tetragonal WTaCuAl₅ in No. 123 by PBEsol => bulk modulus B 153 GPa
YAlN2 in P3m1, +1% biaxial strain in the (0001) plane by PBEsol => bulk modulus B 134 GPa
monteponite (CdO) by PBEsol => bulk modulus B 146 GPa [expt.: bulk modulus 148 GPa (monteponite, 298 K, isothermal, K' fixed at 4)]
PbSnSeTe in R3m by PET-OMAD-S (machine-learned potential) => bulk modulus B 45 GPa
Ba2SeS in P4/mmm by PET-OMAD-S (machine-learned potential) => bulk modulus B 40 GPa
sudburyite (PdSb) by r2SCAN => bulk modulus B 115 GPa
trigonal ScGaN₂ in No. 156, on the lattice of ScInN2 by PET-OMAD-S (machine-learned potential) => bulk modulus B 80 GPa
LaSi2Ge2 in P-3m1 by r2SCAN => bulk modulus B 72 GPa
CaZnSbF in P4/nmm by PET-OMAD-S (machine-learned potential) => bulk modulus B 51 GPa
tetragonal TiTaRhAl in No. 99 by PET-MAD-S 1.6 (machine-learned potential) => bulk modulus B 162 GPa
TiAgAl2 in P-6m2 by PBEsol => bulk modulus B 115 GPa
WC-type WN by PBE => bulk modulus B 376 GPa [expt.: bulk modulus 383 GPa]
trigonal Nb₂WCN₂ in No. 156 by PET-MAD-S 1.6 (machine-learned potential) => bulk modulus B 279 GPa
A15 V₃Co by PBEsol => bulk modulus B 231 GPa
tetragonal SnGeO₄ in No. 109 by PBEsol => bulk modulus B 200 GPa
hcp Sc, at 2 GPa by PBEsol => bulk modulus B 64 GPa [expt.: Sc (α, close-packed hexagonal, P63/mmc) at ambient pressure: bulk modulus 56.6 GPa (300 K)]